## cubic Be<sub>4</sub>IrGa (F-43m)
DFT-PBEsol results
Poisson's ratio (Hill average): 0.207
longitudinal speed of sound in a polycrystal: 6.552 km/s
transverse speed of sound in a polycrystal: 3.981 km/s
elastic Debye temperature: 619.1 K

## rhombohedral GaAl<sub>3</sub>AsSb<sub>3</sub> (R3m), -1.5% axial strain in the [1-100] direction
DFT-HSE06 results
calculated band gap: 0.83 eV

## tetragonal Li<sub>2</sub>InGaO<sub>4</sub> (I-4)
DFT-PBEsol results
hole mass (harmonic mean over directions): 0.984 m_e
shear modulus (Hill average): 33.47 GPa
Young's modulus (Hill average): 88.39 GPa
elastic constant C11: 95.03 GPa
elastic constant C12: 67.78 GPa

## monoclinic LuScIn<sub>4</sub>S<sub>8</sub> (C2/m), ε<sub>biax</sub> = -3% in the (010) plane, all other strains zero
SG4 results
density of states within about 0.4 eV of the Fermi level: 0.369 states/eV per atom

## monoclinic Y<sub>4</sub>AsP<sub>2</sub>Se (P2/m)
PET-OMat-S (machine-learned potential) results
formation energy: -1.73 eV per atom

## rhombohedral Rb<sub>2</sub>ScInBr<sub>6</sub> (R-3)
DFT-r2SCAN results
static dielectric constant: 12.9

## cubic Li<sub>3</sub>N (Pm-3m), -2% axial strain in the [001] direction
DFT-HSE06 results
calculated band gap: 1.67 eV
experiment: unstrained Li3N (hexagonal alpha-Li3N, P6/mmm): band gap = 2.18 eV (single crystal, optical measurement)

## trigonal Rb<sub>3</sub>HCl<sub>2</sub> (P-3m1)
GAM results
static dielectric constant: 6.0

## monoclinic InGa<sub>2</sub>P<sub>3</sub> (Cc)
DFT-r2SCAN results
mean distance from Ga to its 4 nearest neighbours: 2.372 Å

## cubic ZrZn<sub>2</sub>Ga (Fm-3m)
DFT-HSE06 results
formation energy: -0.02 eV per atom

## monoclinic BaSnO<sub>3</sub> (C2/m), lattice fixed to that of PbSnO<sub>3</sub>
r2SCAN+rVV10 results
mean distance to the nearest neighbour: 2.103 Å
mean distance from the Ba site to its 3 nearest neighbours: 2.480 Å

## Ba2AuN (R3m, No. 160)
PET-MAD-S 1.6 (machine-learned potential) results
lowest optical phonon at the zone centre (negative if imaginary): 44.28 cm⁻¹

## trigonal TiCo<sub>2</sub>P<sub>2</sub> (P-3m1)
DFT-r2SCAN results
calculated band gap: 0.00 eV

## cubic HfPtNiZn (F-43m), ε<sub>biax</sub> = -1% in the (111) plane
DFT-r2SCAN results
remark: without LO-TO splitting
highest zone-center phonon: 176 cm⁻¹

## trigonal Al<sub>3</sub>AsSb<sub>2</sub> (P3m1)
DFT-r2SCAN results
volume: 27.3 Å³ per atom

## orthorhombic K<sub>4</sub>SiGeAs<sub>4</sub> (I222)
DFT-HSE06 results
calculated smallest direct gap: 1.841 eV

## InGaAl4N6 (Cm, No. 8)
PET-OMat-S (machine-learned potential) results
volume: 11.6 Å³ per atom

## Pb6SSeTe4 (P3m1, No. 156)
r2SCAN+rVV10 results
hole mass (harmonic mean over directions): 0.136 m_e
shear modulus (Hill average): 28.14 GPa
Young's modulus (Hill average): 70.72 GPa
elastic constant C11: 84.28 GPa
elastic constant C12: 24.31 GPa

## tetragonal LiCd<sub>2</sub>GaS<sub>4</sub> (I-42m), ε<sub>biax</sub> = +3% in the (001) plane
DFT (LDA) results
volume: 21.8 Å³ per atom

## trigonal MgTlBiCl<sub>6</sub> (P312), ε<sub>biax</sub> = +2.4% in the (11-20) plane
DFT-PBEsol results
lowest optical phonon at the zone centre (negative if imaginary): 31.23 cm⁻¹
mean electronic relative permittivity: 3.500
long-wavelength refractive index (mean over directions): 1.871

## orthorhombic Fe<sub>6</sub>Sn<sub>3</sub>SiGe<sub>2</sub> (Immm)
DFT-PBEsol results
formation energy: 0.08 eV per atom

## cubic RuRhCdSn (F-43m)
DFT-HSE06 results
remark: without LO-TO splitting
highest zone-center phonon: 198 cm⁻¹

## MgYAu2Cd2 (P-3m1), +1.5% biaxial strain in the (0001) plane, other dimensions held
HSE12 results
remark: without LO-TO splitting
highest zone-center phonon: 226 cm⁻¹

## tetragonal AuCu<sub>2</sub>SiS<sub>4</sub> (I-42m)
DFT-PBEsol results
lowest optical phonon at the zone centre (negative if imaginary): 45.15 cm⁻¹
resistivity from phonons at 300 K (in the basal plane): 93.17 μΩ cm
resistivity from phonons at 300 K (along c): 135.7 μΩ cm
electron-phonon coupling constant λ: 0.506
electrons' mean free path at 300 K: 2.460 nm